First-principles data

Crystal  Space group  System  Method  Remark  Result  experiment
trichromium silicide  Fm$\bar{3}$m  -1.6% uniaxial strain along [001]  r²SCAN  doubtful  net moment 0.50 μB per atom  -
CaLaIn$_4$  Imm2  -3% uniaxial strain along [100], other dimensions held  PET-MAD-S 1.6 (machine-learned potential)  -  energy relative to the unstrained cell 8.452 meV/atom; uniaxial stress, positive in tension -3.448 GPa  -
silver aluminium sulfide  R$\bar{3}$m  -1% biaxial strain in the (0001) plane  r²SCAN  -  lattice constant a 3.490 Å; lattice constant c 21.89 Å; density 4.293 g/cm³; mean distance to the nearest neighbour 2.366 Å; shortest distance from Al to its first shell of neighbours 2.393 Å; longest distance from Al to its first shell of neighbours 2.393 Å  unstrained AgAlS2 (chalcopyrite, I-42d): density 3.94 g/cm³
tantalum diselenide  R$\bar{3}$m  -  optB88-vdW  -  volume 23.2 Å³ per atom  TaSe2 (P63/mmc): volume 21.67 Å³/atom (diffraction)
Mg$_5$STe$_4$  R3m  -  PBEsol  -  lowest optical phonon at the zone centre (negative if imaginary) 25.23 cm⁻¹  -
Ga3AlSb2As2  Pm  -  PBEsol  -  energy of formation -0.20 eV per atom  -
manganese disilicide  P6$_2$22  -  MACE-MPA-0 (machine-learned potential)  -  energy of formation -0.44 eV per atom  -
Rb$_2$SeF$_4$Br$_2$  I4/mmm  -  r²SCAN  -  static permittivity 7.9  -
Lu$_4$N$_3$  I4/mmm  -  r2SCAN+SOC  -  volume 15.2 Å³ per atom  -
Cs2Li4BiSb  Pmm2  -  PBEsol+D3(BJ)+SOC  -  elastic Debye temperature 169.6 K  -
ZrAg$_5$  P4/mmm  -  r²SCAN  -  lattice constant a 2.964 Å; lattice constant c 12.34 Å; density 9.655 g/cm³; mean distance to the nearest neighbour 2.899 Å  -
MoCu$_3$Zn$_2$  P4/mmm  -  LDA  -  calculated band gap 0.00 eV  -
InGaB$_2$N$_4$  I$\bar{4}$2m  -  PET-OMat-S (machine-learned potential)  -  bulk modulus 218 GPa  -
TiAlSi  P3212  -  HSE06  -  calculated band gap 0.00 eV  -
LuWO$_4$  Cmmm  -  PBEsol+U  -  volume 12.5 Å³ per atom  -
MgAg2GeS4  P-42m  -  r²SCAN  -  energy of formation -0.63 eV per atom  -
TiNbAl$_2$  P4/mmm  -  PET-OMat-S (machine-learned potential)  -  elastic constant C44 114.1 GPa; Poisson's ratio (Hill average) 0.287  -
CaPdO$_3$  P6$_3$22  -  SevenNet-0 (machine-learned potential)  -  shear modulus (Hill average) 33.14 GPa; Young's modulus (Hill average) 88.71 GPa; elastic constant C11 127.2 GPa; elastic constant C12 74.47 GPa; elastic constant C13 67.75 GPa; elastic constant C33 151.2 GPa  -
Co$_2$HfGe$_2$  I4/mmm  -  PBEsol  -  volume 14.0 Å³ per atom  -
1T-HfSe2  P-3m1  +0.75% biaxial strain in the (0001) plane  PET-OMat-S+D3(BJ) (machine-learned potential)  -  energy relative to the unstrained cell 1.237 meV/atom; mean in-plane stress, positive in tension 1.067 GPa  -
B2 VRu  Pm-3m  -  SCAN+rVV10  -  density of states within about 0.2 eV of the Fermi level 1.442 states/eV per atom; mean Fermi velocity 3.280 10⁵ m/s  -
Ti$_3$Cu$_4$  I4/mmm  -1% uniaxial strain along [001]  EAM (force field)  doubtful: it relaxed to a cell whose proportions differ from the given one's by over 8%; without LO-TO splitting  top optical phonon 276 cm⁻¹  -
MgY3N  Pm-3m  -  PBEsol+SOC  -  volume 22.4 Å³ per atom  -
Cd$_3$HgSTe$_3$  P3m1  -0.5% uniaxial strain along [11-20]  SOGGA11  -  calculated band gap 0.68 eV  -
Sr$_2$Y$_2$CuAgSe$_6$  Amm2  -  LDA  doubtful: it includes the strain energy of another functional's geometry  energy of formation -1.56 eV per atom  -
La$_2$NiZn  Amm2  +1.5% biaxial strain in the (001) plane  r²SCAN  -  lattice constant a 4.631 Å; lattice constant b 3.979 Å; lattice constant c 11.21 Å; density 6.461 g/cm³; mean distance to the nearest neighbour 2.787 Å; shortest distance from Ni to its first shell of neighbours 2.647 Å  -
Ti$_2$GaGe$_3$  Amm2  -  HSEsol  -  calculated band gap 0.00 eV  -
Y3CoAl3Si2  P-62m  -  r²SCAN  -  lattice constant a 6.854 Å; lattice constant c 4.157 Å; density 4.545 g/cm³; mean distance to the nearest neighbour 2.685 Å  -
Rb2PdP2  Cmcm  -  PBEsol  -  volume 28.0 Å³ per atom  -
BaPdSnSi2  I4mm  +4.5% shear strain between [001] and [110]  OFR2  -  density of states within about 0.2 eV of the Fermi level 0.357 states/eV per atom; energy relative to the unstrained cell 6.577 meV/atom; shear stress 2.080 GPa  -
ZnSnPAs  I2$_1$2$_1$2$_1$  -  r²SCAN  -  density 5.037 g/cm³; mean distance to the nearest neighbour 2.443 Å; lattice constant a 5.740 Å; lattice constant b 5.764 Å; lattice constant c 11.56 Å; mean distance from the Zn site to its 4 nearest neighbours 2.423 Å  -
Zn$_2$SSe  I$\bar{4}$2d  +1% biaxial strain in the (110) plane, other dimensions held  r2SCAN+D4  -  energy relative to the unstrained cell 2.229 meV/atom; mean in-plane stress, positive in tension 1.670 GPa  -